DFT results

optB88-vdW gives TiWN2 (space group P-6m2) a theoretical band gap of 0.00 eV.
HSE06 hybrid DFT predicts that Pb<sub>2</sub>HfZrO<sub>6</sub> (space group P1) (at a pressure of 1.5 GPa) has a theoretical band gap of 4.15 eV.
HSE03 predicts that HfMoB2 (space group Amm2) (on the lattice of TaMoB2) has a theoretical band gap of 0.00 eV.
HSE06 hybrid DFT gives NaAlS<sub>2</sub> (space group I-4m2) a theoretical band gap of 3.56 eV.
HSE06 hybrid DFT gives MnCo<sub>4</sub>Tl<sub>2</sub>In (space group Pmmm) (remark: doubtful: the cell isn't fully relaxed) a theoretical band gap of 0.00 eV.
DFT-LDA gives Al<sub>3</sub>P<sub>2</sub>As (space group Imm2) ((100) biaxial strain, ε = +1.5%) a theoretical band gap of 1.27 eV.
GGA-PBEsol gives Au<sub>3</sub>InSb<sub>2</sub> (space group I4/mmm) a theoretical band gap of 0.00 eV.
HSE06 hybrid DFT gives SrZnGeS<sub>4</sub> (space group I-4) a theoretical band gap of 3.38 eV. Measurements on SrZnGeS4 (orthorhombic, Fdd2) find a band gap of 3.63 eV.
PBEsol+D3 predicts that SiO2 (space group Cc) (+1.6% biaxial strain in the (010) plane, other dimensions held) has a theoretical band gap of 5.68 eV. As measured, unstrained SiO2 (amorphous, fused silica) has a band gap of 9.0 eV (298 K).
r2SCAN meta-GGA predicts that ZrAgZn (space group P-6m2) has a theoretical band gap of 0.00 eV.
DD-r2SCANH predicts that SrPbHf<sub>2</sub>S<sub>4</sub>O<sub>2</sub> (space group Imm2) has a theoretical band gap of 2.45 eV.
WC predicts that In2Te5 (space group I4/m) has a theoretical band gap of 1.04 eV.
r2SCAN meta-GGA gives Ti<sub>2</sub>PdNi<sub>3</sub>Al<sub>2</sub> (space group P-4m2) (under +4.5% shear between [001] and [100]) a theoretical band gap of 0.00 eV.
r2SCAN0 predicts that sinoite (Si<sub>2</sub>N<sub>2</sub>O) (under +1.12% shear between [001] and [100]) has a theoretical band gap of 7.64 eV.
r2SCAN+D4 gives chalcopyrite AgInSe<sub>2</sub> (under uniaxial strain of -4.5% in the [110] direction) a theoretical band gap of 0.45 eV. When unstrained AgInSe2 (I-42d) is measured, the band gap is 1.2 eV (polycrystal, 295 K, optical transmittance).
WC predicts that Pd<sub>4</sub>Zn<sub>2</sub>CdSn (space group P4/mmm) has a theoretical band gap of 0.00 eV.
GGA-PBEsol predicts that HfZrTi<sub>2</sub>As<sub>2</sub> (space group I4mm) has a theoretical band gap of 0.00 eV.
r2SCAN meta-GGA gives Pd<sub>5</sub>AgS (space group P4/mmm) (fixed Pd<sub>5</sub>AgSe cell) a theoretical band gap of 0.00 eV.
DSH gives KNa3Se2 (space group P-4m2) a theoretical band gap of 3.96 eV.
TPSS gives β-SeO<sub>2</sub> a theoretical band gap of 3.87 eV.
r2SCAN+SOC gives TiIrRhAl (space group I-4m2) a theoretical band gap of 0.00 eV.
HSE06 hybrid DFT gives Y<sub>2</sub>Ni<sub>2</sub>Te (space group P-6m2) ((0001) biaxial strain, ε = +2%) a theoretical band gap of 0.00 eV.
WC gives Fe<sub>3</sub>GaSi<sub>2</sub> (space group P4/mmm) a theoretical band gap of 0.00 eV.
r2SCAN meta-GGA gives MgSiO3 (space group R32) (at 2 GPa) a theoretical band gap of 6.20 eV. In experiments on MgSiO3 (enstatite, Pbca) at ambient pressure, the band gap is 8.8 eV (300 K, normal-incidence specular reflectance).
HSE06 hybrid DFT predicts that 4H-ZnS (under uniaxial strain of -2.4% in the [11-20] direction) has a theoretical band gap of 3.36 eV. In experiments on unstrained ZnS (4H, P63mc), the band gap is 3.85 eV.
r2SCAN meta-GGA gives Ba2SrCaCu (space group P4/mmm) (on the lattice of Ba2SrCaAg) a theoretical band gap of 0.00 eV.
HSE06 hybrid DFT gives ZnHfBi (space group P4/nmm) a theoretical band gap of 0.00 eV.
AM05 predicts that ZnSiP<sub>2</sub> (space group Pna2<sub>1</sub>) has a theoretical band gap of 1.44 eV. When ZnSiP2 (I-42d) is measured, the band gap is 2.07 eV (experimental pseudodirect gap quoted from Landolt-Börnstein).
HSE06 hybrid DFT gives CaGa<sub>3</sub>Ge (space group Cm) a theoretical band gap of 0.00 eV.
HISS+SOC gives In4GaAl3P8 (space group I-4m2) a theoretical band gap of 2.47 eV.
HSE06 hybrid DFT predicts that MoSiC<sub>2</sub> (space group Pmn2<sub>1</sub>) has a theoretical band gap of 0.00 eV.
r2SCAN meta-GGA predicts that MoV2C2 (space group R-3m) has a theoretical band gap of 0.00 eV.